According to HSE06@PBE, an atomically thin sheet of InGaSSe has an EA of 3.89 eV. At the HSE06@PBE level, orthorhombic W3MoO12 [Pmm2] (-4.5% biaxial strain in (001), no Poisson relaxation) shows a computed lowest direct bandgap of 1.978 eV. According to PBE+D3, tetragonal Cu2PbSnTe4 [I-4] (remark: without LO-TO splitting) has a maximum zone-center phonon frequency (no LO-TO splitting) of 190 cm-1. At the vdW-DF-cx level, monoclinic Hf2ZrGeSi2N8 [C2] (ε_[010] = -1%, uniaxial) (remark: doubtful) shows a hole effective mass (harmonic mean over directions) of 1.317 m_0. At the PBEsol level, rhombohedral Mg2BVO6 [R3] shows an average volume per atom of 9.5 Å^3/atom. According to LDA, orthorhombic KGe3P3 [Pmc21] (+2.4% (001) biaxial strain) has a longest Ge bond length in the first coordination shell of 2.518 angstrom and a lattice strain perpendicular to the (001) planes of -2.151 %. According to PBE, rhombohedral GaAlO3 [R3c] (ε_[0001] = -1%, uniaxial) has a total energy per atom referenced to zero strain of 1.071 meV per atom. At the PBE level, tetragonal Ba2SrPbHf4O12 [I4/mmm] (ε_[100] = -0.8%, uniaxial) shows a total energy per atom referenced to zero strain of 0.707 meV per atom and a uniaxial stress (+ tensile, − compressive) of -1.855 GPa. According to PBE, trigonal GaAlNAs [P3m1] has a unit-cell edge length a of 3.609 angstrom, a lattice parameter c of 18.01 angstrom, a ρ_calc of 4.553 g cm⁻³, a mean nearest-neighbor separation of 2.102 angstrom, a shortest As nearest-neighbour distance of 2.354 angstrom and a longest As bond length in the first coordination shell of 2.517 angstrom. At the PET-OMat-S (machine-learned potential) level, L12 Fe3Pt shows a formation energy from the elements of -0.08 eV atom⁻¹. At the PET-OMat-S (machine-learned potential) level, GaAl2BN4 [Pm] shows an average volume per atom of 9.7 Å^3/atom. At the PET-OMat-S (machine-learned potential) level, cubic InZnH3 [Pm-3m] (remark: doubtful: the cell is unstable against strain in DFT) shows a bulk modulus K of 49 GPa. According to PBE, yttrium orthoaluminate perovskite has a formation energy from the elements of -3.30 eV atom⁻¹. When it is measured, the formation enthalpy is -1813.4 kJ/mol (perovskite, 298 K). According to GW (G0W0 from PBE), InTe [P63/mmc] (remark: doubtful: the step to a band edge, which was taken from another method's bands, may not hold here) has a computed E_gap of 0.68 eV. In the lab, InTe (P63/mmc) shows a band gap of 2.1 eV (film, 1 layer, scanning tunnelling spectroscopy). According to PBEsol, W3Mo5N8 [P3m1] (at 6 GPa) has an average DOS within approximately ±0.4 eV of the Fermi level of 0.366 states/eV per atom. At the PBEsol level, HfMoN2 [P-3m1] (+1.5% uniaxial strain along [1-100]) shows an average DOS within approximately ±0.2 eV of the Fermi level of 0.288 states/eV per atom. At the LDA level, rock-salt vanadium monocarbide [Fm-3m] shows an average DOS within approximately ±0.2 eV of the Fermi level of 0.540 states/eV per atom and an average electron speed at the Fermi level of 4.810 10⁵ m/s. At the PBE level, wurtzite gallium(III) nitride [P63mc] shows an average volume per atom of 11.7 Å^3/atom. In experiments on GaN (P63mc), the volume is 11.52 Å³/atom (diffraction). At the PBEsol level, cubic CaSr3 [Pm-3m] (remark: doubtful) shows an average DOS within approximately ±0.2 eV of the Fermi level of 1.221 states/eV per atom and an average electron speed at the Fermi level of 2.522 10⁵ m/s. According to PBE+D3(BJ), orthorhombic NbW3Se8 [Imm2] (+4.5% [001]/[010] shear strain) (remark: doubtful) has an average DOS within approximately ±0.4 eV of the Fermi level of 0.265 states/eV per atom. At the LDA level, trigonal MgCdSe2 [P3m1] shows a lowest optical phonon frequency at Γ (imaginary shown as negative) of 37.19 cm-1. At the LDA level, hexagonal MnS (manganese(II) sulfide) [P63/mmc] (external pressure of 15 GPa) shows a computed E_gap of 0.00 eV. At the r2SCAN level, InCu7O4 [C2/m] (-3% biaxial strain in the (001) plane) (remark: without LO-TO splitting) shows a maximum zone-center phonon frequency (no LO-TO splitting) of 669 cm-1. At the rVV10 level, Ge2Au2Te5 [P-3m1] shows an average volume per atom of 27.2 Å^3/atom.